Simulation summary

HSE12+SOC gives WZrTi2N4 (space group Pmm2) a theoretical E_gap of 0.00 eV.
HSE06+D3(BJ) predicts that 1T-ZrTe2 (+1% uniaxial strain along [11-20]) has a theoretical E_gap of 0.00 eV.
DD-RSH-CAM gives BaCaOS (space group P63mc) a theoretical E_gap of 5.66 eV.
DFT-PBEsol gives Ba2CaSnTe4 (space group P2/m) a theoretical E_gap of 1.35 eV.
rev-vdW-DF2 gives TiNiCo4 (space group F-43m) (on the lattice of TiIrCo4) (remark: doubtful) a theoretical E_gap of 0.00 eV.
AM05 gives FeB4 (space group Immm) a theoretical E_gap of 0.00 eV. In the lab, FeB4 (phase not stated) shows a band gap of 0 eV (a metal, no gap).
HSE06+D3(BJ) predicts that 1T-SnSe2 (space group P-3m1) (+0.75% uniaxial strain along [1-100]) has a theoretical E_gap of 1.26 eV. In the lab, unstrained SnSe2 (P-3m1) shows an optical gap of 1.21 eV (300 K, piezoreflectance).
DD-r2SCANH predicts that LaYO3 (space group P-3m1) (+1% uniaxial strain along [0001]) has a theoretical E_gap of 6.30 eV.
r2SCAN+D3(BJ) predicts that ZrPt2SSe5 (space group P3m1) (+0.75% uniaxial strain along [0001]) has a theoretical E_gap of 0.00 eV.
DFT-HSE06 gives ordered Al2Zr0.5Ti0.5O5 (space group Amm2) a theoretical E_gap of 5.00 eV.
HSE03 predicts that chalcopyrite ZnSiP2 (space group I-42d) has a theoretical E_gap of 1.84 eV. Measurements on ZnSiP2 (I-42d) find a band gap of 2.07 eV (chalcopyrite).
DFT-HSE06 gives KRb3BeP2 (space group R3m) a theoretical E_gap of 1.63 eV.
DFT-HSE06 predicts that Ta2Si (space group P-3m1) (-2% biaxial strain in the (10-10) plane) has a theoretical E_gap of 0.00 eV. As measured, unstrained Ta2Si (I4/mcm) has a band gap of 0 eV (metallic, no gap).
DFT-PBEsol predicts that MgScZr2 (space group Pmm2) has a theoretical E_gap of 0.00 eV.
DFT-PBEsol gives Li2BaP2 (space group I4/mmm) (remark: doubtful: the gap is so narrow that the bands may be crossed or inverted) a theoretical E_gap of 0.04 eV.
DFT-HSE06 gives Ta2WAl (space group P4/mmm) a theoretical E_gap of 0.00 eV.